Calculated properties

| formula | space group | system | functional | result | experiment |
|---|---|---|---|---|---|
| Ir7 Ni2 Rh1 | #156 | under uniaxial strain of +1.5% in the [0001] direction | r2SCAN | a-axis lattice constant 2.698 Å; c-axis lattice parameter 21.64 Å; density 19.05 g/cm³; avg. NN distance r_NN 2.637 Å; minimum distance from Ni to its nearest neighbors 2.568 Å; maximum first-shell bond length around nickel 2.698 Å | - |
| Al1 Ga1 In2 P3 Sb1 | #6 | under biaxial strain of +1.6% in the (001) plane | HSE06 | a-axis lattice constant 7.273 Å; cell length b 4.205 Å; c-axis lattice parameter 7.138 Å; density 4.378 g/cm³; avg. NN distance r_NN 2.462 Å; minimum distance from P to its nearest neighbors 2.379 Å | - |
| Cr5 W2 | #139 | - | r2SCAN | a-axis lattice constant 2.933 Å; c-axis lattice parameter 20.69 Å; density 11.71 g/cm³; avg. NN distance r_NN 2.516 Å | - |
| Hf2 N2 Zr1 | #160 | at 5 gigapascals | r2SCAN | a-axis lattice constant 3.195 Å; c-axis lattice parameter 23.27 Å; density 11.53 g/cm³; avg. NN distance r_NN 2.255 Å; minimum distance from Zr to its nearest neighbors 2.313 Å; maximum first-shell bond length around zirconium 2.313 Å | - |
| Pt1 Se4 Ta1 | #10 | at 2 gigapascals | r²SCAN+D3(BJ) | a-axis lattice constant 5.742 Å; cell length b 3.618 Å; c-axis lattice parameter 6.234 Å; density 8.871 g/cm³; avg. NN distance r_NN 2.539 Å; minimum distance from Ta to its nearest neighbors 2.549 Å | - |
| orthorhombic tridymite (SiO2) | #20 | under uniaxial strain of -2% in the [100] direction | PBEsol | a-axis lattice constant 4.902 Å; cell length b 8.882 Å; c-axis lattice parameter 8.247 Å; density 2.223 g/cm³; avg. NN distance r_NN 1.615 Å; minimum distance from Si to its nearest neighbors 1.610 Å | SiO2 (C2221): a = 5.034, b = 8.755, c = 8.212 Å (diffraction, on the paper's own axes); unstrained SiO2 (α-tridymite, C2221): density = 2.26 g/cm³ |
| Ge1 La4 Mg3 | #123 | under biaxial strain of +0.5% in the (110) plane | r2SCAN | a-axis lattice constant 3.996 Å; c-axis lattice parameter 15.20 Å; density 4.798 g/cm³; avg. NN distance r_NN 3.306 Å; minimum distance from Mg to its nearest neighbors 3.417 Å; maximum first-shell bond length around magnesium 3.996 Å | - |
| Al2 Cu1 Ru1 | #123 | - | PBEsol | a-axis lattice constant 3.039 Å; c-axis lattice parameter 5.660 Å; density 6.944 g/cm³; avg. NN distance r_NN 2.562 Å | - |
| La1 Sn1 Zr2 | #63 | - | r2SCAN | a-axis lattice constant 4.501 Å; cell length b 22.16 Å; c-axis lattice parameter 4.512 Å; density 6.494 g/cm³; avg. NN distance r_NN 3.190 Å | - |
| Ba1 Cr1 O4 | #88 | at 5 gigapascals | HSE06 | a-axis lattice constant 5.223 Å; c-axis lattice parameter 12.94 Å; density 4.767 g/cm³; avg. NN distance r_NN 1.804 Å; minimum distance from Ba to its nearest neighbors 2.704 Å; maximum first-shell bond length around barium 2.737 Å | Ba1 Cr1 O4 (phase not stated) at ambient pressure: density = 4.498 g/cm³ (288 K, orthorhombic) |
| C7H4BrNO | P21 | at 1 GPa | HSE06+D3 | a-axis lattice constant 3.747 Å; cell length b 9.396 Å; c-axis lattice parameter 8.891 Å; density 2.122 g/cm³; avg. NN distance r_NN 1.230 Å; minimum distance from C to its nearest neighbors 1.078 Å | C7H4BrNO (P21): a = 3.826, b = 9.615, c = 8.996 Å (single crystal, 100 K, single-crystal diffraction, on the paper's own axes) |
| Mo2 N5 W3 | #8 | under biaxial strain of +0.5% in the (001) plane | r2SCAN | a-axis lattice constant 12.57 Å; cell length b 2.879 Å; c-axis lattice parameter 5.711 Å; density 13.16 g/cm³; avg. NN distance r_NN 2.166 Å; minimum distance from N to its nearest neighbors 2.141 Å | - |
| stibnite (Sb2S3) | - | under biaxial strain of +0.75% in the (100) plane | r²SCAN+D3(BJ) | a-axis lattice constant 11.37 Å; cell length b 3.864 Å; c-axis lattice parameter 11.23 Å; density 4.572 g/cm³; avg. NN distance r_NN 2.504 Å; minimum distance from S to its nearest neighbors 2.465 Å | Sb2S3 (Pnma): a = 11.334 Å (powder XRD, on the paper's own axes); unstrained Sb2S3 (stibnite, Pnma): density = 4.63 g/cm³ (calculated from X-ray cell) |
| N3 Nb1 Ta1 V1 | #156 | at 6 gigapascals | r2SCAN | a-axis lattice constant 3.036 Å; c-axis lattice parameter 7.441 Å; density 10.26 g/cm³; avg. NN distance r_NN 2.126 Å; minimum distance from N to its nearest neighbors 2.083 Å; maximum first-shell bond length around nitrogen 2.213 Å | - |
| Cd1 K1 Na1 S4 Sn1 | #82 | I-4 atomic arrangement with 100% mixed pairs | PBEsol | a-axis lattice constant 6.977 Å; c-axis lattice parameter 8.624 Å; density 3.334 g/cm³; avg. NN distance r_NN 2.560 Å | - |
| Mn1 Sn2 | #140 | under biaxial strain of -1.2% in the (110) plane | r2SCAN | a-axis lattice constant 6.740 Å; c-axis lattice parameter 5.587 Å; density 7.654 g/cm³; avg. NN distance r_NN 2.852 Å; minimum distance from Sn to its nearest neighbors 2.865 Å; maximum first-shell bond length around tin 3.592 Å | unstrained Mn1 Sn2 (tI12, I4/mcm): a = 6.66 Å |